First-principles data

Calculations on CrTiNbN3 in P3m1 with PBEsol yield a cell length a of 3.004 Å, a c-axis lattice parameter of 7.234 Å, a calculated density of 6.897 g/cc and an average nearest-neighbour interatomic distance of 2.088 Å.
With SevenNet-l3i5 (machine-learned potential), we obtain for N5NbTi4 in C2/m, No. 12 (+1% biaxial strain in the (010) plane) an atomic volume of 10.0 Å³/atom.
Calculations on MoS2Se2W in R3m, No. 160 with rev-vdW-DF2 yield a calculated smallest direct gap of 1.499 eV. In experiments on MoS2Se2W (alloy, P63/mmc), the optical gap is 1.74 eV (nanostructure, UV-Vis absorbance).
With TPSS, we obtain for a sheet of InCl a calculated smallest direct gap of 2.829 eV.
Calculations on 4H-germanium with PBEsol yield a cell length a of 4.005 Å, a c-axis lattice parameter of 13.12 Å, a calculated density of 5.296 g/cc and an average nearest-neighbour interatomic distance of 2.450 Å. Measurements on it find a = 3.99, c = 13.107 Å (4-layer polytype, powder X-ray diffraction refinement). Measurements on Ge (diamond, Fd-3m) find a density of 5.32 g/cm³ (298 K).
With AM05, we obtain for rock-salt titanium(IV) carbide in Fm-3m, No. 225 (at 2.5 GPa) a calculated band gap of 0.00 eV.
With PBEsol, we obtain for GeO6Si2 in C222, No. 21 (+2% biaxial strain in the (100) plane) a calculated smallest direct gap of 4.407 eV.
Calculations on InN3ScY in Imm2, No. 44 with r2SCAN yield a calculated density of 6.204 g/cc and an average nearest-neighbour interatomic distance of 2.303 Å.
Calculations on RhRu5 in P-3m1, No. 164 (+2.4% biaxial strain in the (0001) plane, other dimensions held) with r2SCAN+rVV10 yield an electronic DOS in a window of about ±0.4 eV centered on the Fermi energy of 0.919 states/eV per atom, a total energy per atom referenced to zero strain of 35.23 meV atom⁻¹ and an average in-plane normal stress (+ tensile, − compressive) of 16.46 GPa.
With GLLB-SC, we obtain for Al2GaN3 in P63mc, No. 186 a me* of 0.27 m₀.
Calculations on Ni2PdSi3Zr3 in P3m1, No. 156 with SevenNet-0 (machine-learned potential) yield a formation energy from the elements of -0.52 eV atom⁻¹.
With rev-vdW-DF2, we obtain for 1T-WS2 in P-3m1 (at 0.5 GPa) a calculated density of 7.765 g/cc, an average nearest-neighbour interatomic distance of 2.428 Å and a smallest separation between any tungsten atom and another atom of 2.428 Å. In experiments on WS2 (tungstenite, hexagonal, P63/mmc) at ambient pressure, the density is 7.5 g/cm³ (283 K).
Calculations on CHg2Sr2Te in P-6, No. 174 with PBEsol yield a calculated band gap of 0.00 eV.
Calculations on Mo2NbZr in P2/m, No. 10 with PET-MAD-S 1.6 (machine-learned potential) yield a bulk elastic modulus of 146 GPa.
With PBE, we obtain for lanthanum manganese oxide (LaMnO3) in Pm-3m, No. 221 (at 12 GPa) an electronic DOS in a window of about ±0.2 eV centered on the Fermi energy of 0.237 states/eV per atom, a spin polarisation of the electronic states near the Fermi level of -27.95 % and a highest spin moment of any atom of 2.741 μB. Measurements on LaMnO3 (orthorhombic, Pnma) at ambient pressure find an ordered moment of 3.7 μB (for Mn, 4.2 K).
With PBE+D3, we obtain for AsBInSb in P3m1, No. 156 a frequency of the lowest Γ-point optical mode (negative values denote imaginary frequencies) of 39.00 cm^-1.
Calculations on C15 CaAl2 in Fd-3m (at 2 GPa) with PBEsol yield an electronic DOS in a window of about ±0.2 eV centered on the Fermi energy of 0.466 states/eV per atom and a melting temperature Tm of 1613 K. When CaAl2 (Fd-3m) at ambient pressure is measured, the melting point is 1352 K.
With PBE, we obtain for MnFeNi2P2 in Pmn21 a formation energy from the elements of -0.53 eV atom⁻¹.
With PBEsol, we obtain for NaSb in P21/c, No. 14 an atomic volume of 29.1 Å³/atom. In the lab, it shows a volume of 29.80 Å³/atom (diffraction).
With PBE+U, we obtain for GdIn4Lu4Pd2 in Pbam, No. 55 a net spin moment of 0.69 μ_B/atom.
With SevenNet-0 (machine-learned potential), we obtain for copper(I) gallium oxide (CuGaO2) in P3m1, No. 156 a frequency of the lowest Γ-point optical mode (negative values denote imaginary frequencies) of 57.08 cm^-1.
With LDA, we obtain for BrFTl2 in P4/mmm, No. 123 a frequency of the lowest Γ-point optical mode (negative values denote imaginary frequencies) of -116.1 cm^-1.
Calculations on AlInNa2 in F-43m, No. 216 with PBEsol yield an electronic DOS in a window of about ±0.2 eV centered on the Fermi energy of 0.200 states/eV per atom, an average band velocity magnitude at EF of 6.373 10⁵ m/s, a G_VRH of 17.26 GPa, an E_Hill of 43.42 GPa, an elastic stiffness coefficient c11 of 45.03 GPa and an elastic stiffness coefficient c12 of 22.37 GPa.
With LDA (VWN), we obtain for ZrCrN2 in P-3m1 (remark: not the ground state) a calculated band gap of 0.00 eV.
Calculations on pyrochlore gadolinium stannate with PBE yield an atomic volume of 13.5 Å³/atom.
With PW91, we obtain for zinc-blende AlP in F-43m a calculated smallest direct gap of 3.083 eV. Measurements on it find a smallest direct gap of 3.6 eV (298 K, at zone centre).
With PET-OMat-S (machine-learned potential), we obtain for Al5Cu3 in Pmm2, No. 25 (-1.5% uniaxial strain along [001]) a total energy per atom referenced to zero strain of 0.953 meV atom⁻¹ and a uniaxial normal stress (compression negative) of -1.549 GPa.
Calculations on spinel manganese thiochromite in Fd-3m, No. 227 with HSE06 (remark: not the ground state) yield a calculated band gap of 1.87 eV.
With PBEsol, we obtain for AlGaP2 in P-4m2, No. 115 (-1.5% uniaxial strain along [110]) a frequency of the lowest Γ-point optical mode (negative values denote imaginary frequencies) of 114.8 cm^-1.
Calculations on InGaAl2O6 in Cm (-3% uniaxial strain along [100], other dimensions held) with SevenNet-0 (machine-learned potential) yield a total energy per atom referenced to zero strain of 5.510 meV atom⁻¹ and a uniaxial normal stress (compression negative) of -5.263 GPa.
Calculations on HgSeTeZn in R3m, No. 160 (-1.5% biaxial strain in the (10-10) plane) with PET-MAD-S 1.6 (machine-learned potential) yield an atomic volume of 28.5 Å³/atom.
With GW (G0W0 from PBE), we obtain for GeO4Si in Cmmm, No. 65 (+0.75% biaxial strain in the (001) plane) a calculated band gap of 4.82 eV.